AuGa2 in I4/mcm, tetragonal; PET-OMAD-S (machine-learned potential); V/N 17.6 Å^3/atom; vs measured: AuGa2 (Fm-3m): volume 18.57 Å³/atom (diffraction)
LiCH3S3 in Pna21, neutral C vacancy, 64-atom cell, from the pure elements; PET-OMat-S+D3(BJ) (machine-learned potential); E_form -0.39 eV
MgCdZn2S4 in P3m1, trigonal; hybrid DFT (HSE06); theoretical minimum direct energy gap 3.053 eV
TiNbGe4 in F222, orthorhombic, (1 1 0) surface plane, t_film = 8.6 Å; DFT (PBEsol); mean nearest-neighbour distance 2.583 Å; slab thickness between the outermost nuclei 7.724 Å; minimum interatomic distance 2.527 Å
Cu3In2AlO6 in C2/m; DFT (PBEsol) (remark: doubtful); average ε∞ 5.497; orientationally averaged refractive index in the long-wavelength limit 2.345
AgAlCl4 in C2/m, monoclinic; DFT (LDA); electron effective mass m* 0.37 m_0
ordered Ge1.5Si1.5N4 in P-6, hexagonal, Va_{N}× defect (next to 3 Si), 28 atoms/cell; DFT (LDA) (remark: doubtful: the moment doesn't fit the electron count, so bands are partly filled on this k-mesh); M_tot per cell 0.546 μ_B; max. atomic spin moment ms 0.055 μ_B
Hf3TaSi8 in C222, orthorhombic, Ta_{Hf}× defect (next to 4 Hf and 10 Si), 24 atoms/cell; DFT (r2SCAN); average outward breathing displacement of the defect's nearest neighbours -0.016 Å; maximum change in position of a host atom 0.035 Å
Ga3AlO6 in Cm, neutral O interstitial, 30-atom cell, from the pure elements; revPBE+D3(BJ) (remark: doubtful: it includes the strain energy of another functional's geometry); E_form 2.44 eV
rock-salt TiN, N_{i}× defect, 32-atom supercell, N-rich conditions; PET-OMat-S (machine-learned potential); E_form 4.52 eV
InGaTeSe in P2/m, monoclinic; DFT (PBE); average bond length from Te to its 6 closest atoms 2.986 Å; average bond length from Se to its 6 closest atoms 2.986 Å
BaEuSi4 in P-3m1, trigonal, H_{i}× defect, 24 atoms/cell; DFT (r2SCAN); average DOS within approximately ±0.4 eV of the Fermi level 0.542 states/eV per atom; DOS spin polarization near EF 45.41 %; M_tot per cell 27.58 μ_B; max. atomic spin moment ms 6.737 μ_B
TiMoN2 in P-6m2, hexagonal, (11-20) surface plane, t_film = 7.2 Å; DFT (PBE); mean nearest-neighbour distance 2.071 Å; slab thickness between the outermost nuclei 5.654 Å; minimum interatomic distance 1.979 Å
NaCd in Pmmn, orthorhombic; DFT (LDA); V/N 22.2 Å^3/atom
WMo2S6, W_{Mo}× defect in a sheet, supercell size: 36 atoms, reference: pure elements; DFT (PBEsol); E_form 0.18 eV
SnGeSeTe in R3m, rhombohedral; revPBE; electron effective mass m* 0.30 m_0
ordered Si2.5Ge0.5C2 in Cm, monoclinic, Cu_{i}× defect, supercell size: 30 atoms, reference: pure elements; DFT (r2SCAN); E_form 3.77 eV
WMo in Imma; PET-OMat-S (machine-learned potential); V/N 16.0 Å^3/atom
TaNb5N6 in P-62m; DFT (r2SCAN); average DOS within approximately ±0.4 eV of the Fermi level 0.174 states/eV per atom
HfSiC2 in R3m, rhombohedral; hybrid DFT (HSE06); theoretical widest band gap in the vicinity of the Fermi level 2.041 eV; theoretical occupied-unoccupied gap 2.041 eV
BaSrH3NO6 in P-6, hexagonal; DFT (PBE); D_calc 3.674 g/cc; mean nearest-neighbour distance 1.368 Å; unit cell dimension a 6.895 Å; c-axis lattice parameter 3.711 Å; average bond length from Ba to its 15 closest atoms 2.970 Å; average bond length from Sr to its 15 closest atoms 2.816 Å
ordered Cd0.5Zn0.5S in P6_3mc, hexagonal; HSEsol; theoretical widest band gap in the vicinity of the Fermi level 2.288 eV; theoretical occupied-unoccupied gap 2.288 eV
CuPt-ordered InP0.5As0.5, (11-20) surface plane, t_film = 6.3 Å; DFT (PBEsol); VBM depth below vacuum 5.06 eV
InGaSSe in R3m, rhombohedral, two-dimensional crystal, 2L; DFT (LDA) (remark: doubtful); VBM depth below vacuum 5.64 eV
Mg3Cd3Zn6Se11S in P31m; DFT (PBE); electron effective mass m* 0.11 m_0
Ag2LiCl2Br in P3m1, trigonal, (11-20) surface plane, t_film = 7.7 Å; PBE+D3; theoretical Eg 2.21 eV
VO2, film, in (100) orientation,, ~11 Å thick, outermost O replaced by Se; DFT (PBE); average DOS within approximately ±0.2 eV of the Fermi level 0.456 states/eV per atom; DOS spin polarization near EF 83.27 %; max. atomic spin moment ms 1.327 μ_B
Bi2SeS2 in Pm, monoclinic; PBE+D3(BJ); formation energy per atom -0.44 eV per atom
NbS2 in P4_2/mnm, tetragonal, (1 0 0) surface plane, t_film = 9.0 Å; SevenNet-0 (machine-learned potential); γ_surf 0.07 J/m^2
LuBa2Cu3O6 in P4/mmm, tetragonal, (1 0 1) surface plane, t_film = 10.9 Å; DFT (r2SCAN); average DOS within approximately ±0.2 eV of the Fermi level 0.320 states/eV per atom
Al2InGa2P5 in Imm2, orthorhombic; PET-OMAD-S (machine-learned potential); VRH shear modulus G 39.28 GPa; polycrystalline Young's modulus (Hill) 100.7 GPa; maximum phonon frequency at Γ (simulation cell) 452.0 cm^-1; mixing enthalpy with respect to I-4m2 In3Ga2P5 and I-4m2 Al3Ga2P5 4.249 meV per atom
Sr2CuO4, film, in (001) orientation,, approximately 12 Å thick, indexed in the ordered unit cell, with Ca on the outermost Sr sites; DFT (LDA) (remark: doubtful); average DOS within approximately ±0.2 eV of the Fermi level 0.677 states/eV per atom